First-principles data

LAK predicts that NiPtSi₂ (space group Pmn2₁, orthorhombic) has a density of states within about 0.2 eV of the Fermi level of 0.246 states/eV per atom.
r2SCAN predicts that C₂Nb₃V (space group P3m1, trigonal) (+3.6% shear, axes [0001] and [112̄0]) has a lowest optical phonon at the zone centre (negative if imaginary) of 51.99 cm⁻¹.
PBEsol+D3(BJ) gives SnSi2O6 (space group C2) (on the lattice of GeSi2O6) a mean electron effective mass of 0.51 electron masses.
r2SCAN gives O₂Ti (space group Fd3̄m, cubic) a volume of 24.3 Å³ per atom. In the lab, O2Ti (P42/mnm) shows a volume of 10.41 Å³/atom (diffraction).
PET-OMat-S (machine-learned potential) predicts that wurtzite CdSe (+2.25% shear, axes [112̄0] and [11̄00]) (remark: without LO-TO splitting) has a highest zone-center phonon frequency of 174 cm⁻¹.
LDA gives InAl3C3 (space group P-6m2) (+1% uniaxial strain along [0001]) a volume of 13.3 Å³ per atom.
LAK gives GeMgNP (space group P3m1, trigonal) (-1% [112̄0] uniaxial strain) a hole mass (harmonic mean over directions) of 0.388 m_e.
r2SCAN predicts that willemite-II Si3N4 (space group I-43d) (remark: doubtful: it includes the strain energy of another functional's geometry) has an energy relative to the P31c structure of 96.18 meV/atom.
PBEsol predicts that Ge₃N₈Si₃ (space group R3, rhombohedral) ((0001) biaxial strain, ε = -1.2%) has a volume of 10.4 Å³ per atom.
rev-vdW-DF2 predicts that V2WMoSe8 (space group P-6m2) has a volume of 20.3 Å³ per atom.
rev-vdW-DF2 gives a 2D sheet of MoNbS₃Se (uniaxially strained by +0.75% along a shortest lattice vector) (remark: doubtful) a work function of 6.18 eV.
r2SCAN gives Mo₂P₄TaW (space group Pmm2, orthorhombic) a formation energy of -0.70 eV per atom.
PBE predicts that NbSi₄TaTi₂ (space group Pmm2, orthorhombic) has a density of states within about 0.2 eV of the Fermi level of 0.550 states/eV per atom.
PBEsol gives B₇N₆P (space group I4̄m2, tetragonal) ((001) biaxial strain, ε = +0.75%) a density of states within about 0.4 eV of the Fermi level of 0.023 states/eV per atom, an energy relative to the unstrained cell of 1.120 meV/atom and a mean in-plane stress, positive in tension of 4.117 GPa.
PET-MAD-S 1.6 (machine-learned potential) gives Bi₂Li₃Sn₂ (space group C2/m, monoclinic) a shear modulus (Hill average) of 5.60 GPa and a Young's modulus (Hill average) of 14.24 GPa.
optB88-vdW predicts that Hf₂Si₈Ti₃Zr₃ (space group Pmm2, orthorhombic) (3 GPa) has a computed band gap of 0.00 eV.
GFN1-xTB (tight binding) predicts that Ga3PAs2 (space group P3m1) (-3% uniaxial strain along [1-100], other dimensions held) has an energy relative to the unstrained cell of 7.513 meV/atom and a uniaxial stress, positive in tension of -3.511 GPa.
PBE gives wurtzite BP (+1.5% [112̄0] uniaxial strain) a mean transverse strain of -0.135 %.
PBEsol gives Li2TaNbO6 (space group R3) (-1% uniaxial strain along [0001]) a mean transverse strain of 0.295 %.
PW91 gives CdCuSSe (space group R3m, rhombohedral) (using the CdMnSSe cell parameters) a density of states within about 0.4 eV of the Fermi level of 0.594 states/eV per atom.
MACE-MPA-0 (machine-learned potential) predicts that 4H-SiC (space group P63mc) (started as P63mc (form 1)) has a volume of 10.6 Å³ per atom. When SiC (24-layer polytype, R3m) is measured, the volume is 10.37 Å³/atom (diffraction).
r2SCAN gives HgTe₆Zn₅ (space group Cm, monoclinic) ((100) biaxial strain, ε = -1%) a volume of 29.2 Å³ per atom.
SevenNet-l3i5 (machine-learned potential) predicts that Sn2TiSiO8 (space group I-4m2) has an elastic constant C11 of 282.7 GPa, an elastic constant C12 of 97.76 GPa, an elastic constant C13 of 116.6 GPa, an elastic constant C33 of 324.1 GPa and an elastic constant C44 of -4.62 GPa.
PBEsol gives Hf₂MgO₅ (space group Cmcm, orthorhombic) (remark: doubtful) a formation energy of -3.43 eV per atom.
PBE predicts that CsLiCoF4 (space group P4/mmm) has a net magnetic moment of 0.00 μB per atom.
PBEsol gives Ni₅Pt (space group C2/m, monoclinic) a net magnetic moment of 0.60 μB per atom.
PBEsol predicts that Ba₂ClF₂I (space group P4mm, tetragonal) (-0.5% [110] uniaxial strain) (remark: without LO-TO splitting) has a highest zone-center phonon frequency of 275 cm⁻¹.
PET-OMat-S (machine-learned potential) gives LaCoAgSi2 (space group I-4m2) a bulk modulus of 103 GPa.
LDA gives CMo₂N₂Nb (space group P3m1, trigonal) (+1.5% shear, axes [0001] and [112̄0]) a computed band gap of 0.00 eV.
MACE-MPA-0 (machine-learned potential) predicts that Al₂C₂Ca₃Hf₃ (space group P4̄m2, tetragonal) (-0.5% [110] uniaxial strain) has an energy relative to the unstrained cell of 0.251 meV/atom and a uniaxial stress, positive in tension of -0.793 GPa.
PBE gives MgN₂Si (space group R3̄m, rhombohedral) a computed band gap of 4.33 eV. In experiments on MgN2Si (wurtzite-type superstructure, orthorhombic, Pna21), the band gap is 5.6 eV (powder, X-ray absorption and emission spectroscopy).
PBEsol predicts that A15 Nb3Sn (space group Pm-3n) has a formation energy of -0.22 eV per atom. Measurements on NbSn0.3333 (alloy, Pm-3n) find a formation enthalpy of -21.59 kJ/mol (298 K, Knudsen effusion mass spectrometry at high temperature).